With r2SCAN+D3(BJ), we obtain for Hg<sub>2</sub>Ga<sub>2</sub>S<sub>3</sub>Te (space group P3m1) (at 1 GPa) (remark: without LO-TO splitting) a top optical phonon of 253 cm⁻¹.

Calculations on BeCuAgGeTe<sub>4</sub> (space group I-4) with DFT-r2SCAN (remark: without LO-TO splitting) yield a top optical phonon of 436 cm⁻¹.

With DFT-PBEsol, we obtain for TiIrBi (space group F-43m) (remark: without LO-TO splitting) a top optical phonon of 202 cm⁻¹.

Calculations on black P (space group Cmce) (+3% shear strain between [100] and [001]) with optPBE-vdW (remark: without LO-TO splitting) yield a top optical phonon of 452 cm⁻¹. Experiment gives unstrained P (orthorhombic A17 black phosphorus, Cmce) a highest zone-centre phonon of 467 cm⁻¹ (Raman).

With PET-OMat-S (machine-learned potential), we obtain for CaCu<sub>4</sub>In (space group F-43m) (-0.75% uniaxial strain along [001]) (remark: without LO-TO splitting) a top optical phonon of 244 cm⁻¹.

With DFT-r2SCAN, we obtain for MoIr<sub>2</sub>Zn (space group P4/mmm) (remark: without LO-TO splitting) a top optical phonon of 240 cm⁻¹.

With rVV10, we obtain for Pb<sub>2</sub>CdI<sub>6</sub> (space group P-31m) (-1.5% biaxial strain in the (0001) plane) (remark: without LO-TO splitting) a top optical phonon of 118 cm⁻¹.

With DFT-HSE06, we obtain for K<sub>2</sub>InCl<sub>5</sub> (space group C2) (remark: without LO-TO splitting) a top optical phonon of 295 cm⁻¹.

Calculations on CoAgTe<sub>4</sub> (space group P2/m) with DFT-PBEsol (remark: without LO-TO splitting) yield a top optical phonon of 244 cm⁻¹.

With DFT-PBEsol, we obtain for MgRuCuSn (space group F-43m) (remark: without LO-TO splitting) a top optical phonon of 277 cm⁻¹.

With SevenNet-l3i5 (machine-learned potential), we obtain for MgTiCuZn (space group F-43m) (+3% biaxial strain in the (110) plane, other dimensions held) (remark: without LO-TO splitting) a top optical phonon of 250 cm⁻¹.

Calculations on HfZr<sub>2</sub>N (space group C2) (+0.5% uniaxial strain along [100]) with DFT-r2SCAN (remark: without LO-TO splitting) yield a top optical phonon of 503 cm⁻¹.

With DFT-r2SCAN, we obtain for Ba<sub>2</sub>HfS<sub>4</sub> (space group I4/mmm) (remark: without LO-TO splitting) a top optical phonon of 359 cm⁻¹.

Calculations on Li<sub>2</sub>NaTaS<sub>4</sub> (space group P-42m) (+1.5% biaxial strain in the (001) plane) with DFT-PBEsol (remark: without LO-TO splitting) yield a top optical phonon of 441 cm⁻¹.

Calculations on HfZr<sub>3</sub>CN<sub>3</sub> (space group Pm-3m) with DFT-PBEsol (remark: without LO-TO splitting) yield a top optical phonon of 557 cm⁻¹.

With PET-MAD-S 1.6 (machine-learned potential), we obtain for Li<sub>2</sub>ScBiTe<sub>4</sub> (space group P2/m) (remark: without LO-TO splitting) a top optical phonon of 230 cm⁻¹.

Calculations on orthorhombic La<sub>2</sub>CuO<sub>4</sub> with DFT-r2SCAN (remark: without LO-TO splitting) yield a top optical phonon of 659 cm⁻¹. In the lab, La2CuO4 (Cmce) shows a highest zone-centre phonon of 684 cm⁻¹ (10 K, infrared reflectance with Kramers-Kronig analysis).

Calculations on Ta4NiCo (space group I422) (+1% uniaxial strain along [001]) with SevenNet-l3i5 (machine-learned potential) (remark: without LO-TO splitting) yield a top optical phonon of 264 cm⁻¹.

Calculations on Ta2VCo2Cu (space group C2/m) with MACE-MPA-0 (machine-learned potential) (remark: without LO-TO splitting) yield a top optical phonon of 311 cm⁻¹.

Calculations on In<sub>2</sub>SnSTe<sub>2</sub> (space group P3m1) with DFT-HSE06 (remark: without LO-TO splitting) yield a top optical phonon of 186 cm⁻¹.

Calculations on In4GaP4Sb (space group Imm2) (at 3 GPa) with GFN1-xTB (tight binding) (remark: without LO-TO splitting) yield a top optical phonon of 377 cm⁻¹.

Calculations on In5Ga2P5As2 (space group R3m) (at 3 GPa) with DFT-r2SCAN (remark: without LO-TO splitting) yield a top optical phonon of 383 cm⁻¹.

Calculations on MnPt8 (space group I4/mmm) with DFT-r2SCAN (remark: without LO-TO splitting) yield a top optical phonon of 214 cm⁻¹.

Calculations on Ni<sub>4</sub>SnSiO<sub>8</sub> (space group F-43m) (at 2 GPa) with DFT-PBEsol (remark: without LO-TO splitting) yield a top optical phonon of 737 cm⁻¹.

Calculations on BaCoAsO<sub>6</sub> (space group P312) with DFT-PBEsol (remark: without LO-TO splitting) yield a top optical phonon of 692 cm⁻¹.

With DFT-PBEsol, we obtain for V<sub>4</sub>NbC<sub>4</sub> (space group I4/m) (remark: without LO-TO splitting) a top optical phonon of 713 cm⁻¹.

Calculations on CsCd<sub>2</sub>BO<sub>3</sub>BrCl (space group R3) with DFT-r2SCAN (remark: without LO-TO splitting) yield a top optical phonon of 1234 cm⁻¹.

With PET-OMat-S (machine-learned potential), we obtain for B2 NiMn (space group Pm-3m) (-1.6% uniaxial strain along [110]) (remark: without LO-TO splitting) a top optical phonon of 247 cm⁻¹.

Calculations on Sc<sub>4</sub>S (space group R-3m) with DFT-r2SCAN (remark: without LO-TO splitting) yield a top optical phonon of 341 cm⁻¹.

With DFT-PBEsol, we obtain for HfTiNbGa (space group P4mm) (remark: without LO-TO splitting) a top optical phonon of 249 cm⁻¹.

Calculations on Cs<sub>3</sub>WO<sub>3</sub>F<sub>3</sub> (space group R3) with DFT-r2SCAN (remark: without LO-TO splitting) yield a top optical phonon of 914 cm⁻¹.

With DFT-HSE06, we obtain for L12 TiIr<sub>3</sub> (at 5 GPa) (remark: without LO-TO splitting) a top optical phonon of 215 cm⁻¹.